When monoclinic F$_{7}$LuMn (P2$_{1}$/m) is calculated with r2SCAN+U, the atomic volume is 13.2 Å^3/atom.
We ran r2SCAN on GeSi (P-3m1) and found that its shear modulus is 62.3 GPa, its Young's modulus (Y) is 150 GPa, its Poisson's ratio ν is 0.20, its density is 3.91 g/cm3, its bulk modulus of elasticity is 84.4 GPa and its universal anisotropy index (5G_V/G$_{R}$ + K$_{V}$/K$_{R}$ − 6) is 0.22.
We ran r2SCAN+rVV10 on tetragonal Cl$_{5}$Rb$_{4}$Tl (I4/m) and found that its m$_{h}$* (ab plane) is 42 m0 and its hole effective mass along the c axis is 0.45 m0.
We ran HSE06 on tetragonal Ce$_{3}$N$_{6}$Ti$_{2}$ (I4/mmm) and found that its calculated band gap E$_{g}$ is 1.28 eV.
We ran r2SCAN on mitscherlichite (K$_{2}$CuCl$_{4}$·2H$_{2}$O) and found that its conduction-band effective mass is 40.00 m0.
When orthorhombic Ag$_{3}$Se$_{2}$TaTe$_{2}$ (Cmm2) is calculated with r2SCAN+rVV10, the m$_{h}$* along a is 0.43 m0, the hole effective mass along the c axis is 0.54 m0 and the effective hole mass parallel to b is 0.87 m0.
We ran r2SCAN on hollandite Ir$_{4}$KO$_{8}$ (I4/m) and found that its (ρλ)_max (worst transport axis) is 87.3 ×10⁻¹⁶ Ω m² and its spin polarization of the current is -99 %.
When Sc3Ag2Sn (Cmmm) is calculated with r2SCAN, the Fermi-level density of states g(E$_{F}$) in the presence of SOC is 0.80 per eV per atom.
We ran r2SCAN on cubic Ag$_{4}$BiMg (F$\bar{4}$3m) and found that its imaginary dielectric function ε$_{2}$ (interband only) at 3 eV is 13 and its imaginary dielectric function ε$_{2}$ (interband only) at 5 eV is 3.8.
When eta-Nb3Fe3N (Fd-3m) is calculated with r2SCAN, the net magnetization is 1.00 μB/atom.
We ran HSE06 on triclinic C$_{28}$H$_{46}$Mn (P$\bar{1}$) and found that its calculated direct band gap is 3.30 eV.
When rhombohedral MnV$_{3}$Zr$_{2}$ (R$\bar{3}$m) is calculated with r2SCAN, the reflectance at a wavelength of 450 nm is 55 %, the reflectance at a wavelength of 550 nm is 60 %, the reflectance at a wavelength of 633 nm is 65 % and the reflectance at a wavelength of 650 nm is 65 %.
When monoclinic BCl$_{4}$K (P2$_{1}$/m) is calculated with r2SCAN+rVV10, the m$_{h}$* along a is 3.1 m0, the out-of-plane hole effective mass (⊥ ab) is 5.0 m0 and the effective hole mass parallel to b is 12 m0.
We ran HSE06 on X2-Y2SiO5 (C2/c) and found that its calculated direct band gap is 6.51 eV and its calculated band-gap energy (incl. SOC) is 6.51 eV. Measurements on it find an optical gap of 6.69 eV (8 K).
When hexagonal Bi$_{5}$Y$_{3}$Zr (P6$_{3}$/mcm) is calculated with r2SCAN+rVV10, the band center ε_6p − E$_{F}$ of occupied Bi states is -2.74 eV.
When Au8Sn3 (C2/m) is calculated with r2SCAN, the per-atom electron population of the occupied Au(5d) states is 9.7, the band center ε_5d − E$_{F}$ of occupied Au states is -4.55 eV, the per-atom electron population of the occupied Sn(5s) states is 1.7, the band center ε_5s − E$_{F}$ of occupied Sn states is -7.24 eV, the per-atom electron population of the occupied Sn(5p) states is 2.7 and the band center ε_5p − E$_{F}$ of occupied Sn states is -3.95 eV.
We ran r2SCAN on Sr2Mg3Ga2 (C2/m) and found that its single-crystal elastic constant C44 is 28.8 GPa, its single-crystal elastic constant C55 is 25.3 GPa, its single-crystal elastic constant C66 is 19.6 GPa, its single-crystal elastic constant C15 is -10.0 GPa, its single-crystal elastic constant C25 is 11.5 GPa and its single-crystal elastic constant C35 is -11.3 GPa.
We ran r2SCAN on La2Ru2GaSn (Cm) and found that its ΔH$_{f}$ is -0.58 eV atom⁻¹.
We ran r2SCAN+U on Fe2PaTiO6 (P1) and found that its E$_{hull}$ is 115 meV per atom, its density is 6.67 g/cm3 and its SOC-corrected formation energy is -2.720 eV atom⁻¹.
When orthorhombic Cs$_{8}$Sb$_{2}$Te (Immm) is calculated with r2SCAN+rVV10, the calculated band gap E$_{g}$ is 0.78 eV.
When hexagonal Cd$_{3}$Tb (P6$_{3}$/mmc) is calculated with r2SCAN (remark: metallic, and in good metals electrons carry most of the heat), the electronic part of the thermal conductivity at 300 K derived from the electrical resistivity via the W–F law is 26 W/m·K, the Pugh's ratio B/G is 3.10, the speed of sound (longitudinal) is 3.22 km/s, the sound velocity v$_{T}$ (shear mode) is 1.53 km/s, the mean acoustic wave velocity is 1.72 km/s, the characteristic Debye temperature Θ is 180 K and the minimum lattice thermal conductivity κ$_{min}$ is 0.43 W/m·K.
When tetragonal As$_{3}$Ba$_{2}$La$_{4}$N$_{2}$ (I4/mmm) is calculated with r2SCAN+rVV10, the shear modulus is 29.1 GPa, the Young's modulus (Y) is 75.1 GPa, the Poisson's ratio ν is 0.29, the density is 5.84 g/cm3, the bulk modulus of elasticity is 59.2 GPa and the universal anisotropy index (5G_V/G$_{R}$ + K$_{V}$/K$_{R}$ − 6) is 0.79.
When Li5MnCl8 (Cmmm) is calculated with r2SCAN+U, the minimum manganese–chlorine bond distance d$_{min}$ is 2.33 Å and the minimum lithium–chlorine bond distance d$_{min}$ is 2.48 Å.
We ran r2SCAN on rhombohedral LiNpSe$_{2}$ (R$\bar{3}$m) and found that its effective mass of electrons in the (001) plane is 0.29 m0 and its electron effective mass along the c axis is 0.53 m0.